DFT results

ordered K₁.₈₇₅Na₀.₁₂₅NiO₂ in #123 by r2SCAN+U => net magnetization 0.0 Bohr magnetons per atom
Hg3SnO2F6 in R-3m by B3LYP => static relative permittivity 9
MgPdAs in #216 by GGA-PBEsol => mean atomic volume 18 A^3/atom
Ba₂CuO₃ in #71 by r2SCAN+U => crystallographic density Dx 6.27 g/cc, decomposition energy (negative if stable) -24 meV atom⁻¹
HgTiO₃ in #148 by r2SCANh => high-frequency dielectric constant 5.85, lowest zone-centre optical mode frequency 71 cm^-1, highest phonon frequency at Γ with the non-analytical term correction 730 cm^-1
KMg2BiSe in P21/c by r2SCAN+rVV10 => bulk modulus 28 GPa
CdGe₄Te₄Se in #156 by r2SCANh => static relative permittivity 59
Ta3Mo4Re2Fe in P4/mmm by r2SCAN meta-GGA => bulk modulus 259 GPa
LiScMg₂B₈ in #191 by r2SCAN meta-GGA => crystallographic density Dx 2.72 g/cc, cohesive energy 5.19 eV per atom, N(EF) 0.203 per eV per atom
ScGaO₃ in #12 by r2SCAN meta-GGA => bulk modulus 161 GPa
δ-Mn₂GeO₄ by Boltzmann equation in r2SCAN+U (remark: without scattering by spins) => lattice thermal conductivity anisotropy κ_max/κ_min at 300 K (r2SCAN+U, BTE) 1.89, r2SCAN+U BTE phonon thermal conductivity κph in the direction of poorest heat conduction at 300 K 6.49 W/(m K), average κ_lat (r2SCAN+U, 300 K) 8.68 W/(m K)
La₃BiO₇ in #63 by HSE06 hybrid DFT => computed energy gap 2.7 eV
cubic antiperovskite Ni₃ZnN by r2SCAN meta-GGA => resistivity ρ at 300 K 59 uOhm cm
Li₂Y₆N₇ in #166 by phonons alone in PBEsol, at 300 K => electronic mean free path ℓ at T = 300 K 4.1 nm
Cu₂Be₁₃Te₁₄ in #160, (112̄3) slab by r2SCAN+rVV10 => surface formation energy 0.6 J/m^2
LiLa₂O₃ in #71 by GGA-PBEsol => net magnetization 0.0 Bohr magnetons per atom
Mn₃Ta₂O₈ in #15, temperature: 300 by r2SCAN+U (remark: without scattering by spins) => largest eigenvalue of κ_lat (r2SCAN+U, phonon BTE, T = 300 K) 4.05 W/(m K), average lattice thermal conductivity of the isotopically pure crystal at 300 K (BTE, r2SCAN+U) 3.11 W/(m K), κL along a at 300 K (BTE, r2SCAN+U) 2.54 W/(m K), lattice thermal conductivity along the b axis at 300 K (BTE, r2SCAN+U) 2.74 W/(m K), lattice thermal conductivity along the c axis at 300 K (BTE, r2SCAN+U) 4.05 W/(m K)
CaSn₂S₄ in #65, (021) slab by r2SCAN+rVV10 (remark: perhaps lowered by a distortion) => surface formation energy 0.4 J/m^2
HgAl₂GeAs₄ in #121, temperature: 600, bands: hse06, carriers: electrons, doping: 19 by AMSET without the carriers' screening of phonons (r2SCAN's bands fitted to HSE06's, with spin-orbit coupling) => fraction of electron scattering due to polar phonons in the pure crystal at 600 K 92 %, polar optical phonon scattering rate of electrons in the pure crystal at 600 K 19.3 per ps, n-type Seebeck coefficient S (10¹⁹ cm⁻³, 600 K, AMSET) -175 μV K⁻¹
Ac₃Au₃As₄ in #220 by r2SCAN meta-GGA => G 25 GPa, elastic modulus 68 GPa
Hg₂WO₄ in #15 by r2SCAN with independent particles and HSE06's gap, at long wavelengths => long-wavelength birefringence in the independent-particle approximation 0.410, zero-frequency IPA refractive index n(0) 2.33
InSn₂Cl₅ in #140, (114) slab by r2SCAN+rVV10 => surface formation energy 0.2 J/m^2
stibiotantalite (TaSbO₄) by r2SCAN meta-GGA => mean atomic volume 14 A^3/atom; vs expt.: TaSbO4 (Pnna): volume = 13.37 Å³/atom (diffraction)
PHF₄ in #14 by r2SCAN+rVV10 => bulk modulus 13 GPa